DFT results

1. Cs₂SeI₄ (space group I4/mmm): r2SCAN meta-GGA lattice constant a 8.456 Å, lattice constant c 10.35 Å, density 3.827 g/cm³, mean distance to the nearest neighbour 3.155 Å, shortest distance from Cs to its first shell of neighbours 3.956 Å, longest distance from Cs to its first shell of neighbours 3.956 Å
2. Mg3ZnO4 (space group Pm-3m): LDA (VWN) computed band gap 2.30 eV
3. Ta2Nb2Pt (space group Cm): optB88-vdW (remark: doubtful: it includes the strain energy of another functional's geometry) energy of mixing from Nb4Pt and Ta4Pt in the C2/m structure -0.433 meV/atom
4. SiTeS (space group I2₁2₁2₁): LMBJ hole mass (harmonic mean over directions) 0.871 m_e
5. In₂ZnO₄ (space group Imma): r2SCAN meta-GGA (remark: without LO-TO splitting) highest zone-center phonon frequency 661 cm-1
6. AlSb, -2% uniaxial strain along [111]: DFT-LDA volume 28.1 Å³/atom; vs experiment: unstrained AlSb (F-43m): volume = 28.86 Å³/atom (diffraction)
7. LaKO₂ (space group P6₃/mmc): r2SCAN+D4 (remark: without LO-TO splitting) highest zone-center phonon frequency 445 cm-1
8. Pb₂Cr (space group I4/mmm): r2SCAN+SOC (remark: not the ground state) density of states within about 0.2 eV of the Fermi level 0.584 states/eV per atom, largest spin moment on one atom 4.016 μB, largest orbital moment on one atom, in size 0.011 μB
9. Al₄TaY (space group F4̄3m): r2SCAN meta-GGA density 5.917 g/cm³, mean distance to the nearest neighbour 2.798 Å, lattice constant a 7.513 Å, mean distance from the Y site to its 16 nearest neighbours 3.151 Å
10. Ca2LaLu (space group P4mm): DFT-LDA computed band gap 0.00 eV
11. SnHgCu₂SeS₂Te (space group Cm): r2SCAN meta-GGA volume 24.3 Å³/atom
12. BiBa₄Cl₅ (space group Immm): DFT-LDA computed band gap 0.99 eV
13. Al₅N₂P₂Sb (space group R3m), +2.25% uniaxial strain along [11-20]: r2SCAN meta-GGA lattice constant a 3.595 Å, lattice constant c 46.23 Å, density 3.287 g/cm³, mean distance to the nearest neighbour 2.111 Å, shortest distance from Al to its first shell of neighbours 1.859 Å, longest distance from Al to its first shell of neighbours 2.356 Å
14. NiIrNb₆ (space group Pm3̄): r2SCAN meta-GGA phonon-limited resistivity at 300 K 67.0 μΩ cm
15. NiTiGe (space group Pnma), +1.5% biaxial strain in the (001) plane: DFT (PBEsol) computed band gap 0.00 eV
16. Cd₂BeS₂Se (space group Imm2): DFT (PBEsol) formation energy -0.65 eV/atom
17. Al₂In₂NSb₃ (space group R3m): DFT (PBEsol) formation energy 0.11 eV/atom
18. Si2CGe (space group P3m1), +0.8% biaxial strain in the (0001) plane: DFT-LDA density of states within about 0.2 eV of the Fermi level 0.216 states/eV per atom, mean Fermi velocity 5.168 10⁵ m/s, energy relative to the unstrained cell 1.061 meV/atom, mean in-plane stress, positive in tension 1.774 GPa
19. Zn₂ScSbS₆ (space group R3): r2SCAN meta-GGA (remark: doubtful) mean electron effective mass 0.71 m_e
20. PdCu₅Ti₂ (space group I4/mmm): HSE06 hybrid DFT (remark: doubtful) formation energy -0.01 eV/atom
21. GaIn₂AsP₂ (space group I4̄m2): DFT (PBEsol) (remark: without LO-TO splitting) highest zone-center phonon frequency 327 cm-1
22. marcasite-type RuAs₂, +3% uniaxial strain along [001]: PET-OMat-S+D3(BJ) (machine-learned potential) volume 17.0 Å³/atom; vs experiment: unstrained RuAs2 (Pnnm): volume = 16.61 Å³/atom (diffraction)
23. Rb2CdI3Cl (space group Immm): DFT (PBEsol) bulk modulus 16 GPa
24. Hg₃MgS₂Te₂ (space group Pm): r2SCAN meta-GGA (remark: doubtful: the gap is so narrow that the bands may be crossed or inverted) computed smallest direct gap 0.020 eV